MACE-MPA-0 (machine-learned potential) gives Ag9In2Sb (P2/m) a bulk modulus of 71 GPa.
PBE predicts that Ga2InSbAs2 (P3m1, no. 156) has a shear modulus (Hill average) of 28.01 GPa, a Young's modulus (Hill average) of 70.76 GPa, an elastic constant C11 of 89.42 GPa, an elastic constant C12 of 33.93 GPa, an elastic constant C13 of 24.58 GPa and an elastic constant C33 of 102.6 GPa.
PET-OMat-S (machine-learned potential) predicts that RuLiP (P-62m, no. 189) has an energy of formation of -0.6 eV/atom.
r2SCAN predicts that Na5Au3O4 (I4/mmm, no. 139) has a calculated smallest direct gap of 0.536 eV.
PBE predicts that Cr3Li2SeO8 (R-3m, no. 166) has a calculated band gap of 0.0 eV.
PBE predicts that Nb5TaTiN7 (Cm, no. 8) has an energy of formation of -1.3 eV/atom.
PBE+D3(BJ) predicts that Mo3WS8 (Pm, no. 6) has a density of 5.759 g/cm³, a mean distance to the nearest neighbour of 2.407 Å, a lattice constant a of 5.686 Å, a lattice constant b of 3.181 Å, a lattice constant c of 11.68 Å and a β of the conventional cell of 96.15 °.
PBEsol predicts that GaPO4 (I-4, no. 82) has a volume of 15 Å³/atom. In experiments on GaPO4 (P3121), the volume is 12.60 Å³/atom (173 K, diffraction).
HSE06@PBE gives Sn2GeSiO8 (I-4, no. 82) (+1.6% biaxial strain in the (110) plane, other dimensions held) a calculated band gap of 3.0 eV.
PBE gives PbSnCaCl6 (P312, no. 149) (+2.4% biaxial strain in the (0001) plane, other dimensions held) a hole mass (harmonic mean over directions) of 0.947 m_e.
PBEsol predicts that MoZrN2 (P4/mmm, no. 123) (on the lattice of ZrTiN2) has a density of states within about 0.2 eV of the Fermi level of 0.632 states/eV per atom and a mean Fermi velocity of 5.244 10⁵ m/s.
PBEsol predicts that Sn3Fe13 (Pm-3m, no. 221) (on the lattice of Fe13Ge3) has a net moment of 1.5 μB/atom.
LDA predicts that W2CrCN2 (Imm2, no. 44) (remark: not the ground state) has a net moment of 0.4 μB/atom.
optB88-vdW predicts that Co2Cu2Al (Imm2) (-1.5% uniaxial strain along [100]) has a density of states within about 0.2 eV of the Fermi level of 0.657 states/eV per atom, a spin polarisation near the Fermi level of -36.43 % and a largest spin moment on one atom of 1.382 μB.
PBE predicts that Cu3MgO4 (P-43m, no. 215) (at 8 GPa) has a largest spin moment on one atom of 0.517 μB.
B3LYP predicts that Ti2SrBaO6 (Amm2, no. 38) has a calculated band gap of 3.6 eV. In the lab, Ba0.5Sr0.5TiO3 (alloy, Pm-3m) shows an optical gap of 3.2 eV (film, spin-coated at 8000 rpm on Si, annealed at 850 C, Tauc plot from reflectance).
r2SCAN gives B1 LiCl (remark: doubtful; without LO-TO splitting) a top optical phonon of 211 cm-1. When LiCl (Fm-3m) is measured, the highest zone-centre phonon is 201 cm⁻¹ (film, far-infrared transmission).
PBE+U predicts that TiMgO3 (P4mm, no. 99) (at 15 GPa) has a calculated smallest direct gap of 3.481 eV. Experiment gives TiMgO3 (geikielite, R-3) at ambient pressure a band gap of 3.7 eV.
LDA predicts that an isolated sheet of SbScSeTe2 (remark: doubtful) has an ionization energy of 4.4 eV.
r2SCAN predicts that NaAuC2N2 (R-3) has a mean electron mass of 0.26 m_e.
SevenNet-l3i5 (machine-learned potential) gives CrMn2GaN (P4/mmm) (P4/mmm order with 33% unlike pairs) an energy of formation of -0.4 eV/atom.
PBEsol predicts that ZrSrO2Se (P4/mmm, no. 123) has a lowest optical phonon at the zone centre (negative if imaginary) of -159.7 cm⁻¹, a mean electronic relative permittivity of 6.206, a long-wavelength refractive index (mean over directions) of 2.491 and a birefringence (extraordinary less ordinary index) of 0.076.
GFN1-xTB (tight binding) gives Si5GeN8 (Pm, no. 6) (-1.5% biaxial strain in the (001) plane) a hole mass (harmonic mean over directions) of 1.901 m_e, an energy relative to the unstrained cell of 5.306 meV/atom and a mean in-plane stress, positive in tension of -4.957 GPa.
PBEsol gives Ru2P (Fm-3m) a density of states within about 0.2 eV of the Fermi level of 1.229 states/eV per atom and a mean Fermi velocity of 4.994 10⁵ m/s.
HSE06@PBE gives InGaAl2O6 (R3) (+1.5% uniaxial strain along [1-100]) a calculated band gap of 4.6 eV.
PET-OMat-S (machine-learned potential) gives W2TaN3 (I4/mmm, no. 139) a volume of 11 Å³/atom.
PBEsol predicts that Al6P4SbAs (Cm) (remark: doubtful) has a mean electron mass of 0.31 m_e.
r2SCAN gives Sn3Ge4Si3 (Cm, no. 8) (+2% biaxial strain in the (11-20) plane) a lattice constant a of 7.336 Å, a lattice constant b of 4.109 Å, a lattice constant c of 17.51 Å, a density of 4.644 g/cm³, a mean distance to the nearest neighbour of 2.512 Å and a shortest distance from Sn to its first shell of neighbours of 2.601 Å.
SevenNet-l3i5 (machine-learned potential) gives MnSi2 (Fm-3m) an energy of formation of -0.3 eV/atom.
r2SCAN predicts that MoWN2 (Pmc2_1, no. 26) (-3% biaxial strain in the (100) plane) has a calculated band gap of 0.0 eV.
PBE predicts that GaAl4P5 (Imm2) (at 0.5 GPa) has a volume of 21 Å³/atom.
LDA predicts that an isolated sheet of GeBi2STe3 (+1.5% uniaxial strain in its plane, at right angles to a shortest lattice vector) (remark: doubtful: the gap is so narrow that the bands may be inverted) has a hole mass (harmonic mean over directions) of 0.406 m_e.